Computed values

DFT-PBEsol predicts that KCdSbBrF5 (P1) has a shear modulus (Hill average) of 4.54 GPa, a Young's modulus (Hill average) of 12.40 GPa, a Poisson's ratio (Hill average) of 0.366, a longitudinal speed of sound in a polycrystal of 2.396 km/s and a transverse speed of sound in a polycrystal of 1.101 km/s.
DFT (r2SCAN) predicts that In2PSb (I-42d) has a calculated smallest direct gap of 0.417 eV.
WC predicts that FeCu4S4 (I-42m) has a net moment of 0.44 μB/atom.
TPSS predicts that Cu2CdSiSSe3 (Cm) (remark: doubtful: it includes the strain energy of another functional's geometry) has an energy of formation of -0.36 eV/atom.
DFT (r2SCAN) gives GeSi6C (R3m) (at 5 GPa) a volume of 17.3 Å³/atom.
DFT (r2SCAN) gives BeCdSn2Bi4 (I-4) (remark: without LO-TO splitting) a top optical phonon of 409 cm-1.
DFT-PBEsol gives ZrNi2Si2 (I4/mmm) a volume of 13.4 Å³/atom. When it is measured, the volume is 13.61 Å³/atom (diffraction).
r2SCAN+SOC gives Al3ZnIn2 (P4/mmm) (remark: doubtful) a density of states within about 0.2 eV of the Fermi level of 0.365 states/eV per atom.
AK13 gives KInSe2 (I-4m2) (on the lattice of KInS2) a calculated band gap of 2.58 eV. When KInSe2 (C2/c) is measured, the optical gap is 2.71 eV (at an unstated temperature, from a Tauc plot of absorption, on a film).
DFT (LDA) gives Zn4OTe3 (P-43m) (remark: doubtful: it includes the strain energy of another functional's geometry) an energy of formation of -0.51 eV/atom.
DFT (LDA) predicts that VW3N4 (Amm2) (same cell size and shape as TaW3N4) has a density of states within about 0.2 eV of the Fermi level of 0.538 states/eV per atom.
r2SCAN+D3(BJ) predicts that LiBeP (F-43m) has a volume of 12.7 Å³/atom. When LiBeP (P4/nmm) is measured, the volume is 13.15 Å³/atom (diffraction).
DFT-PBEsol gives Cd9InSb2 (P-3m1) a volume of 23.0 Å³/atom.
hybrid DFT (HSE06) predicts that BaSrSi (F-43m) has a volume of 40.1 Å³/atom.
BLYP predicts that hcp Li has a density of states within about 0.2 eV of the Fermi level of 0.488 states/eV per atom and a mean Fermi velocity of 7.659 10⁵ m/s.
DFT (LDA) predicts that YAlCO (P6_3mc) has a volume of 12.8 Å³/atom.
hybrid DFT (HSE06) gives Ga4P2AsSb (P3m1) a volume of 22.9 Å³/atom.
DFT (r2SCAN) predicts that Zn2ZrN2 (P-3m1) (same cell size and shape as Mg2ZrN2) (remark: without LO-TO splitting) has a top optical phonon of 533 cm-1.
DD-r2SCANH gives TiSi3C4 (Amm2) (under uniaxial strain of +2.25% in the [010] direction, other dimensions fixed) a calculated smallest direct gap of 2.422 eV.
DFT (r2SCAN) gives CsHgZn3As3 (Pmm2) (remark: without LO-TO splitting) a top optical phonon of 208 cm-1.
PET-OMat-S (machine-learned potential) gives PbSnSSe (R3m) ((0001)-plane biaxial strain: +2.4%) (remark: without LO-TO splitting) a top optical phonon of 207 cm-1.
DFT (r2SCAN) gives Ti3N2 (R-3m) (same cell size and shape as Hf3N2) a density of states within about 0.2 eV of the Fermi level of 0.529 states/eV per atom.
r2SCAN+D3(BJ) predicts that InGaTe2S (Cm) has a volume of 28.9 Å³/atom.
DFT (r2SCAN) predicts that MgAgBi (P63mc) has a lowest optical phonon at the zone centre (negative if imaginary) of 29.20 cm⁻¹.